1. UO2 (Fm-3m): rev-vdW-DF2 unit-cell parameter a 5.397 Å; vs experimental value: a = 5.449 Å (uraninite)
2. Sr₂ZnSn₂OS₆ (P4̄2₁m): HSE06 unit-cell parameter a 9.730 Å, cell length c 6.371 Å; vs experimental value: a = 9.664, c = 6.33 Å (tetragonal)
3. Cs3Bi2I6Cl3 (P-3m1), on the r2SCAN+rVV10 structure: mTASK theoretical direct band gap 3.18 eV; vs experimental value: optical gap = 2.07 eV
4. CoPt3 (Pm-3m): PBE+D3 elastic modulus C33 352 GPa, elastic modulus C44 132 GPa, elastic modulus C66 132 GPa; vs experimental value: C44 = 102 GPa (L12 ordered (Cu3Au type), single crystal, 300 K, inelastic neutron scattering)
5. CsTmZnTe₃ (Cmcm): SCAN atomic volume 35.8 Å³ per atom; vs experimental value: volume = 34.86 Å³/atom (153 K, diffraction)
6. Ag2MoO4 (Fd-3m): r²SCANh unit-cell parameter a 9.300 Å; vs experimental value: a = 9.26 Å (spinel)
7. Ca2ZnSi2O7 (P-421m): r2SCAN atomic volume 12.7 Å³ per atom; vs experimental value: volume = 12.80 Å³/atom (diffraction)
8. wurtzite cadmium sulfide (P6₃mc), on the r2SCAN+rVV10 structure: CAM-B3LYP theoretical E_g 4.80 eV; vs experimental value: band gap = 2.42 eV (wurtzite, at Γ)